Calculated properties

vdW-DF-cx run on titanium vanadium silicide (TiVSi2) (Immm), +3% [001] uniaxial strain finished: density of electronic states g(E) within roughly 0.2 eV on either side of the Fermi level = 0.634 states/eV per atom, average electron speed at the Fermi level = 4.094 10⁵ m/s
GGA-PBEsol run on Sc2CS (P3m1) finished: density = 2.859 g/cm3, a-axis lattice constant = 3.765 Å, average distance from the Sc site to its first coordination shell = 2.192 Å
GGA-PBEsol run on ordered In0.375Al0.625P (Cm) finished: enthalpy of formation = -0.43 eV/atom
bond-order (force field) run on hexagonal CdTe, B4-type starting model finished: single-crystal elastic constant C44 = 14.09 GPa, Poisson's ratio νH in the Hill approximation = 0.313, longitudinal sound velocity vl (polycrystalline) = 3.151 km/s, transverse sound velocity vt of the polycrystalline aggregate = 1.644 km/s, Debye characteristic temperature from elastic data = 168.8 K; vs measured: CdTe (F-43m): Poisson's ratio = 0.4, longitudinal speed of sound = 3.08 km/s; CdTe (cubic, F-43m): Debye temperature = 160 K; CdTe (zincblende, F-43m): transverse speed of sound = 1.7 km/s (300 K)
LDA run on intermetallic HfWZn6 (P4/mmm) finished: calculated energy gap = 0.00 eV
GGA-PBEsol run on Ti4PdNi3Si4 (Pm) finished: enthalpy of formation = -0.91 eV/atom
GGA-PBEsol run on rhombohedral BiAlO3 (R3c), -1% (0001) biaxial strain finished: volume per atom = 10.9 Å3/atom
LDA run on GeSe, 2D sheet, uniaxially strained by +1.5% along a shortest lattice vector finished: ionization potential = 4.50 eV
GFN1-xTB (tight binding) run on Sn (Pm-3m) finished: volume per atom = 24.4 Å3/atom; vs measured: Sn (I41/amd): volume = 27.05 Å³/atom (diffraction)
GGA-PBEsol run on monoclinic K2SnCl6 finished: electron effective mass m* = 0.74 mₑ
PET-MAD-S 1.6 (machine-learned potential) run on TiNbCAl (R3m) finished: softest optical mode frequency at q = 0 (negative if unstable) = 194.6 cm⁻¹
GGA-PBE run on GeO2 (I-4m2) finished: volume per atom = 17.8 Å3/atom; vs measured: GeO2 (P42/mnm): volume = 9.20 Å³/atom (diffraction)
HSE run on TiO2-II, -3% strain along the [010] axis, no transverse cell relaxation finished: calculated lowest direct bandgap = 4.196 eV; vs measured: unstrained TiO2 (anatase, I41/amd): smallest direct gap = 3.5 eV
rev-vdW-DF2 run on SnPb2CGe2 (P3m1) finished: density of electronic states g(E) within roughly 0.2 eV on either side of the Fermi level = 0.210 states/eV per atom
LDA run on ZrSi2C3 (P3m1), using the TiSi2C3 cell parameters finished: electron effective mass m* = 0.52 mₑ
LAK run on indium gallium sulfide (In2GaS3) (Immm) finished: density of electronic states g(E) within roughly 0.2 eV on either side of the Fermi level = 0.254 states/eV per atom
TPSS run on molybdenum oxide (MoO3), 2D sheet, biaxially strained in plane by +1.6% finished: calculated energy gap = 2.22 eV
LAK run on BiSb5Se9, 2D sheet, +0.8% in-plane uniaxial strain perpendicular to the shortest lattice vector finished: ionization potential = 5.54 eV
GGA-PBEsol run on cubic PbHfO3 (Pm-3m) finished: enthalpy of formation = -2.63 eV/atom
PW91 run on calcium magnesium platinum oxide (CaMgPt6O8) (Pm-3) finished: density of electronic states g(E) within roughly 0.4 eV on either side of the Fermi level = 0.213 states/eV per atom
RPBE run on SnSi4C3Ge2 (P3m1), at p = 2.5 GPa finished: calculated energy gap = 0.00 eV
MACE-MPA-0 (machine-learned potential) run on hcp Pt, +1.5% (0001) biaxial strain finished: elastic strain energy = 7.090 meV atom⁻¹, avg. in-plane stress (+ = tension) = 4.511 GPa
GGA-PBEsol run on intermetallic RuFe2Pd (P4/mmm), -2.4% [100] uniaxial strain (remark: doubtful) finished: volume per atom = 12.9 Å3/atom
GGA-PBEsol run on tin magnesium oxide (SnMgO2), 2D sheet finished: ionization potential = 5.10 eV